{"compound": "Si: the Si(001) surface with 3 Cl, 1 P and 1 Si added, structure 082105", "method": "Our DFT code (PBEsol)", "ΔE vs. initial structure [eV]": -1.78}
{"compound": "cubic RhSbS", "space_group": "No. 198", "method": "r2SCAN+rVV10", "ρ [g cm⁻³]": 7.71, "energy relative to competing phases [meV atom⁻¹]": -135, "energy of cohesion [eV atom⁻¹]": 4.59, "measured": "density = 7.79 g/cm³ (pyrite type, 298 K, ordered, X-ray density)"}
{"compound": "trigonal VKTeO₆", "space_group": "No. 143", "method": "r2SCAN meta-GGA", "ρ [g cm⁻³]": 3.88, "energy of cohesion [eV atom⁻¹]": 4.57}
{"compound": "GaIn₃As₄ system at a strain level of +2 percent", "method": "VASP (HSE06, coarse mesh)", "radiative B coefficient [10⁻¹⁰ cm³/s]": 0.576, "log10 of the phononless hole Auger coefficient [cm⁶/s]": -27.88, "energy of the lowest X or L valley above the Γ valley [eV]": 0.689}
{"compound": "tetragonal Ru₃NaCsAs₃", "space_group": "No. 99", "method": "r2SCAN+rVV10", "volume per atom [A^3/atom]": 22.2}
{"compound": "SiO2: α-quartz with 1 O, 1 P and 3 H added, and 1 Si removed, in charge state +1, structure 201a10", "method": "Our DFT code (PBEsol)", "ΔE vs. initial structure [eV]": -0.92}
{"compound": "KSc2F7", "space_group": "Cmmm", "method": "r2SCAN+rVV10", "net magnetization [μB per atom]": 0.00}
{"compound": "zinc-doped GaAs containing 35 mol% AlAs, with a dopant concentration of 10^16.4 cm⁻³, after growth in 10^−1 bar of hydrogen at 675 °C and anion share 0.38 followed by annealing at 400 °C", "method": "Our DFT code (r2SCAN)", "log10 of the hole concentration in cm⁻³": 16.39, "acceptor ionization energy EA [eV]": 0.0438, "μ − μ_sat [eV]": -1.11}
{"compound": "vacancy-ordered double perovskite TiRb₂I₆", "method": "r2SCAN+rVV10", "net magnetization [μB per atom]": 0.00}
{"compound": "EuIrP", "space_group": "P213", "system": "(110) surface", "method": "RPBE", "RPBE adsorption energy of N [eV]": -0.15}
{"compound": "hexagonal AgLaSi", "space_group": "No. 194", "method": "r2SCAN meta-GGA", "volume per atom [A^3/atom]": 23.7}
{"compound": "palladium (111) facet at a temperature of 180 °C and a strain of −0.3%", "method": "RPBE adsorption energies and vibrations in a desorption rate by detailed balance", "temperature for thermal desorption [K]": 498}
{"compound": "Sc₃Si₅–Si junction (Al fraction 1/3 in atomic layer 1, doping density N = 3 × 10²⁰ cm⁻³)", "method": "VASP (PBE)", "energy barrier for electrons [eV]": 0.270, "depth of the Fermi level in the slab's own bands [eV]": 0.00, "log10 specific contact resistivity, p-type [Ω cm²]": -8.82}
{"compound": "tetragonal Ti₂ZrSi", "space_group": "No. 82", "method": "r2SCAN meta-GGA", "ΔEf [eV atom⁻¹]": -0.50}
{"compound": "C15 Pt₂La", "method": "GGA-PBE", "calculated band-gap energy [eV]": 0.00, "measured": "band gap = 0 eV (a metal, no gap)"}
{"compound": "antiperovskite InTi₃N", "method": "GGA-PBE", "net magnetization [μB per atom]": 0.00}